## cubic perovskite strontium titanate, (001)-plane biaxial strain: +2.4%
rigid-ion Morse (force field) results
volume per atom: 12 Å³ per atom
measured: unstrained SrTiO3 (Pm-3m): volume = 11.91 Å³/atom (diffraction)

## CaMgCl4 (space group C2/m, monoclinic), C2/m ordered phase, 67% dissimilar pairs
HSE06 results
computed E_gap: 6.5 eV

## Sb2S3, sheet, +1% biaxial strain in its plane
HSE06 results
computed E_gap: 1.1 eV

## ilmenite-type lithium metaarsenate, (0001)-plane biaxial strain: +0.8%
PBEsol results
out-of-plane strain normal to (0001): -0.217 %

## ScInO3 (space group R32)
r2SCAN results
conduction-band effective mass: 0.37 m0

## Ni2OSBr2 (space group Pmm2, orthorhombic), at p = 4.5 GPa
rev-vdW-DF2 results
density of states within about 0.2 eV of the Fermi energy: 0.487 states/eV per atom
spin polarization near the Fermi level: 18.90 %
largest on-site spin moment: 0.344 μB

## rhombohedral perovskite potassium niobate, (0001)-plane biaxial strain: +1.6%
LDA results
E_strain: 6.543 meV per atom
avg. in-plane stress (+ = tension): 5.072 GPa

## 2H-tungsten diselenide, (0001)-plane biaxial strain: -2%
LDA results
computed minimum vertical band gap: 1.694 eV
measured: unstrained WSe2 (P63/mmc): smallest direct gap = 1.69 eV (0 K, reflectance of the A exciton)

## GeSiO4 (space group C2221, orthorhombic)
MACE-MPA-0 (machine-learned potential) results
volume per atom: 16 Å³ per atom

## NaTiO2 (space group R3m, rhombohedral)
LDA results
remark: doubtful: it includes the strain energy of another functional's geometry
ΔEf: -2.8 eV atom⁻¹

## TiMo3S8 (space group P-6m2)
GFN1-xTB (tight binding) results
remark: doubtful: it relaxed to a cell whose proportions differ from the given one's by over 8%
B0: 54 GPa

## half-Heusler lithium zinc arsenide
LDA results
length of lattice vector a: 5.810 Å
crystal density: 4.986 g/cm3
⟨dNN⟩: 2.516 Å
measured: a = 5.94 Å (C1), density = 4.58 g/cm³ (zincblende)

## Hf2ZrNbSe8 (space group P-3m1, trigonal)
PBE results
density of states within about 0.4 eV of the Fermi energy: 0.261 states/eV per atom

## NbCu (space group P-6m2, hexagonal)
PBE results
remark: without LO-TO splitting
ω_max(Γ): 227 cm^-1

## ZrSn2N4 (space group Pm, monoclinic)
PBEsol results
volume per atom: 16 Å³ per atom

## Co2GeSi (space group P21/m, monoclinic)
PBEsol results
density of states within about 0.2 eV of the Fermi energy: 0.601 states/eV per atom
spin polarization near the Fermi level: -23.09 %
largest on-site spin moment: 0.305 μB

## half-Heusler CoMnSb
LDA results
magnetic moment: 1.0 Bohr magnetons per atom
measured: saturation moment per atom = 1.33 μB (C1b)

## TiGe (space group P4/nmm, tetragonal), in the unit cell of TiCu
PBE results
density of states at the Fermi level: 1.031 states/eV per atom
mean magnitude of the group velocity on the Fermi surface: 3.533 10⁵ m/s

## 1T-niobium ditelluride (space group P-3m1, trigonal)
SCAN results
density of states within about 0.2 eV of the Fermi energy: 0.608 states/eV per atom
mean magnitude of the group velocity on the Fermi surface: 4.875 10⁵ m/s

## trigonal Se (space group P3121), +3% biaxial strain in the (0001) plane, other dimensions held
LDA results
remark: doubtful: it relaxed to a cell whose proportions differ from the given one's by over 8%; without LO-TO splitting
ω_max(Γ): 200 cm^-1
measured: unstrained Se (trigonal, P3121): highest zone-centre phonon = 237 cm⁻¹ (A1 Raman)

## Ti2TaMoSi4 (space group Pmm2, orthorhombic)
PET-OMat-S (machine-learned potential) results
ΔEf: -0.4 eV atom⁻¹

## chalcopyrite copper indium diselenide, at p = 0.5 GPa
SevenNet-l3i5 (machine-learned potential) results
min. optical phonon freq. at Γ (imag. as negative): 52.88 cm^-1

## B32 LiZn
r2SCAN results
volume per atom: 14 Å³ per atom
measured: volume = 15.14 Å³/atom (diffraction)

## Pb6Ge5Sn (space group P3m1, trigonal)
MS2 results
remark: doubtful: it includes the strain energy of another functional's geometry
ΔEf: 0.2 eV atom⁻¹